Crystal & Space group & Case & Method & Result & expt. \\
\hline
AlCo₄GaSn₂ & #47 & - & DFT-HSE06 & calculated band gap 0.00 eV & - \\
AsBiSb₂Y₄ & #65 & -1.2% (001) biaxial strain & DFT-PBEsol & density of states within about 0.2 eV of the Fermi level 0.161 states/eV per atom; energy relative to the unstrained cell 3.322 meV/atom; mean in-plane stress, positive in tension -1.629 GPa & - \\
AgCsKSb & #11 & - & DFT-r2SCAN & hole mass (harmonic mean over directions) 5.257 m_e & - \\
AlPdPt₂ & #69 & - & MACE-MPA-0 (machine-learned potential) & bulk modulus 190 GPa & - \\
β-ditantalum hydride & #21 & - & DFT-HSE06 & density of states within about 0.2 eV of the Fermi level 0.372 states/eV per atom; mean Fermi velocity 6.449 10⁵ m/s & - \\
CaN₄Si₂Zn & #82 & - & PET-MAD-S 1.6 (machine-learned potential) & bulk modulus 164 GPa & - \\
CaNiSn₃ & #107 & - & MACE-MPA-0 (machine-learned potential) & lowest optical phonon at the zone centre (negative if imaginary) 49.21 cm⁻¹ & - \\
Ca5STe4 & I-4m2 & - & DFT (LDA) & formation energy -1.53 eV per atom & - \\
OSc₂ & #186 & - & MS-PBEl & density of states within about 0.2 eV of the Fermi level 0.927 states/eV per atom & - \\
alpha-Cr₂Ti & - & - & DFT (LDA) & volume 12.6 Å³ per atom & Cr2Ti (P63/mmc): volume 14.05 Å³/atom (diffraction) \\
columbite titanium dioxide & - & under uniaxial strain of +2.4% in the [010] direction & DFT-HSE06 & calculated smallest direct gap 4.197 eV & unstrained TiO2 (anatase, I41/amd): smallest direct gap 3.5 eV \\
GeSbSe₃ & #148 & +1% strain along the [1-100] axis, no transverse cell relaxation & rVV10 & lowest optical phonon at the zone centre (negative if imaginary) 34.87 cm⁻¹ & - \\
AlCdInO₄ & #74 & - & SCAN0 & calculated smallest direct gap 4.069 eV & - \\
CGa₂ & #194 & - & r2SCAN+SOC & volume 13.7 Å³ per atom & - \\
Hg₃SeTe₂ & #119 & under uniaxial strain of -1.5% in the [100] direction & DFT-HSE06 & calculated band gap 0.00 eV & - \\
PtS & P42/mmc & -1.5% uniaxial strain along [100], other dimensions held & WC & energy relative to the unstrained cell 3.017 meV/atom; uniaxial stress, positive in tension -3.214 GPa & - \\